DFT results

r2SCAN+rVV10 predicts that CsCu3TiSe4 (P21/m) has a formation energy from the elements of -0.87 eV per atom.
Boltzmann equation in r2SCAN+rVV10 predicts that PbSb2Te4 (R-3m) has a wave-like tunneling fraction of the lattice thermal conductivity at 300 K from the Boltzmann transport equation with r2SCAN of 18.46 %, an anisotropy factor κ_lat(max)/κ_lat(min) at T = 300 K from the BTE with the r2SCAN meta-GGA of 2.33, a r2SCAN BTE phonon thermal conductivity κph in the direction of poorest heat conduction at 300 K of 0.56 W m⁻¹ K⁻¹, a mean relative spectral width of the phonon modes at 300 K from Boltzmann transport theory at the r²SCAN level of 3.90 % and a mean phonon thermal conductivity κph at 300 K calculated using r2SCAN with van der Waals corrections of 1.06 W m⁻¹ K⁻¹.
DD-RSH-CAM with spin-orbit coupling gives BiZrO4 (P-1) a calculated DD-RSH-CAM minimum direct gap minus fundamental gap of 0.00 eV.
DFT (PBEsol) gives Zr4RhSi (I422) a resistivity of a square wire of width 8 nm at 300 K of 55.4 μΩ·cm.
r2SCANh predicts that calcium metagermanate wollastonite (P-1) has a mean atomic volume of 14.4 Å³/atom. In experiments on CaGeO3 (P-1), the volume is 14.31 Å³/atom (diffraction).
r2SCAN meta-GGA predicts that hexagonal YGaO3 (P6_3cm) has a lattice contribution to the thermal conductivity along a at 300 K (Boltzmann transport, r2SCAN functional) of 9.55 W m⁻¹ K⁻¹, a BTE-calculated b-direction phonon thermal conductivity κph at 300 K in r2SCAN of 9.55 W m⁻¹ K⁻¹, a lattice thermal conductivity along [001] at 300 K obtained by solving the BTE with r2SCAN force constants of 14.72 W m⁻¹ K⁻¹, a κ-weighted median phonon MFP (r2SCAN, BTE, 300 K) of 103.7 nm, an isotope-pure κph at T = 300 K, averaged over directions (BTE, r2SCAN) of 11.38 W m⁻¹ K⁻¹ and a 4ph scattering rate Γ_4ph normalised by the total rate for heat-carrying modes at 300 K (BTE with r2SCAN force constants) of 3.4 %.
r2SCAN+U predicts that Fe4O5 (I4/m) has a mean atomic volume of 10.3 Å³/atom. In experiments on Fe4O5 (Cmcm), the volume is 9.94 Å³/atom (diffraction).
r2SCAN meta-GGA predicts that ZrAuZn2 (Cmcm) has a formation energy from the elements of -0.42 eV per atom.